DFT results

At the r2SCAN+D4 level, zinc blende beryllium selenide (at 10 GPa) shows a volume of 15 A^3/atom. At the BEEF-vdW level, BaSnZnSb2 (space group No. 36) (at 2 GPa) shows a mean density of states in a window of roughly ±0.2 eV centred on EF of 0.155 states/eV per atom. According to HSE06+D3(BJ), Bi2S2Se (space group No. 166) has an electron effective mass of 0.19 m_0. At the MACE-MPA-0 (machine-learned potential) level, Ca2SrTi2O7 (space group No. 139) shows a volume of 13 A^3/atom. At the LDA level, TaNb3Co4Si4 (space group No. 215) shows a longitudinal sound velocity vl (polycrystalline) of 6.953 km s⁻¹, an isotropic aggregate VS of 3.887 km s⁻¹ and a Debye temperature (elastic) of 532.3 K. According to HSE06, ZrTiPd (space group No. 129) (-0.8% biaxial strain in the (001) plane) (remark: without LO-TO splitting) has a highest-frequency Γ mode without LO–TO splitting of 304 1/cm. According to MACE-MPA-0 (machine-learned potential), Pb2Sn2SeS2Te (space group Pmmm) has a ΔHf of -0.4 eV per atom. According to rSCAN, AgLi2PS4 (space group No. 121) (+2.25% shear strain between [100] and [001]) has a calculated VBM–CBM gap of 2.4 eV. According to r2SCAN, In4Al3As2Sb5 (space group No. 160) (remark: without LO-TO splitting) has a highest-frequency Γ mode without LO–TO splitting of 349 1/cm. At the r2SCAN level, wurtzite zinc sulphide (space group No. 186) shows a lowest zone-center optical phonon frequency (negative if imaginary) of 71.91 1/cm. At the r2SCAN level, ZrTa2C (space group No. 65) (+2% biaxial strain in the (001) plane) shows a lowest zone-center optical phonon frequency (negative if imaginary) of 112.5 1/cm. According to BLYP, NbAu (space group No. 67) has a volume of 19 A^3/atom. At the r2SCAN+D3(BJ) level, Ge3Ga3Sb3SeS2 (space group P31m) (+2% uniaxial strain along [11-20]) shows an elastic strain energy of 2.618 meV atom⁻¹ and an applied uniaxial stress (σ > 0 for tension) of 1.587 GPa. At the HISS level, PNO2F6 (space group No. 65) (at 1 GPa) shows a calculated VBM–CBM gap of 6.6 eV. According to r2SCAN, MgZnSeTe (space group No. 9) has a theoretical density of 4.451 g/cm^3, an average nearest-neighbor distance of 2.547 Å, a lattice constant a of 8.580 Å, a lattice constant b of 8.577 Å, a c-axis lattice parameter of 7.344 Å and a ∠(a, c) of the conventional cell of 125.1 degrees. At the r2SCAN level, ZrSbSe (space group No. 71) shows a volume of 24 A^3/atom. At the HSE06 level, TaTiN (space group No. 157) (remark: doubtful: it includes the strain energy of another functional's geometry) shows a ΔHf of -1.3 eV per atom. According to rVV10, Sn2TeSe6 (space group No. 162) has a ΔHf of -0.2 eV per atom. According to HSE06, Ba2Ca4P2SbAs (space group No. 107) has a calculated VBM–CBM gap of 2.3 eV. At the PET-OMAD-S (machine-learned potential) level, Sc2S3 (scandium sesquisulfide) (space group No. 15) shows a ΔHf of -2.0 eV per atom. In the lab, Sc2S3 (Fddd) shows a formation enthalpy of -1171.5 kJ/mol, or -2.4284 eV/atom (298 K). According to r2SCAN, C54 TiSi2 (space group Fddd) (+1.2% uniaxial strain along [100]) has a mean density of states in a window of roughly ±0.2 eV centred on EF of 0.343 states/eV per atom, an elastic strain energy of 2.021 meV atom⁻¹ and an applied uniaxial stress (σ > 0 for tension) of 3.632 GPa. According to r2SCAN+D3(BJ), GeF4 (germanium(IV) fluoride) (space group No. 217) (at 3 GPa) has a volume of 13 A^3/atom. Experiment gives GeF4 (I-43m) at ambient pressure a volume of 16.50 Å³/atom (diffraction). At the PBEsol level, MnFe2Pt3 (space group No. 123) (remark: not the ground state) shows a theoretical density of 14.91 g/cm^3, an average nearest-neighbor distance of 2.610 Å, a lattice constant a of 3.188 Å, a c-axis lattice parameter of 8.240 Å and a mean distance between the Pt site and its first-shell neighbors of 2.776 Å. According to r2SCAN, Ba2Te2SeS (space group No. 1) (-2.4% biaxial strain in the (001) plane) has a lowest zone-center optical phonon frequency (negative if imaginary) of 32.69 1/cm. At the TM level, V5In (space group Cmmm) shows a calculated VBM–CBM gap of 0.0 eV. According to HSE06, MgAg2SnSe4 (space group No. 121) has an electron effective mass of 0.14 m_0. At the TPSSh level, GaAlN2 (space group No. 166) (at 1.5 GPa) shows a calculated VBM–CBM gap of 3.4 eV. At the PBEsol level, MnPtCu2 (space group No. 139) shows a volume of 13 A^3/atom. At the HSE06 level, CsOsF6 (cesium hexafluoroosmate(V)) (space group No. 166) (on the lattice of FrOsF6) shows a net magnetic moment μ of 0.4 μB per atom. At the HISS level, Mg3PtSi3Ge2 (space group No. 189) shows a mean density of states in a window of roughly ±0.2 eV centred on EF of 0.245 states/eV per atom. According to HSE06, CdCl2 (cadmium(II) chloride) (space group No. 136) has a theoretical density of 3.925 g/cm^3, an average nearest-neighbor distance of 2.620 Å, a lattice constant a of 6.275 Å, a c-axis lattice parameter of 3.940 Å and an average Cd-site bond length (6 nearest neighbors) of 2.650 Å. In experiments on CdCl2 (R-3m), the density is 4.08 g/cm³. According to rVV10, Sn3S5Te (space group P3m1) has a bulk modulus K of 34 GPa.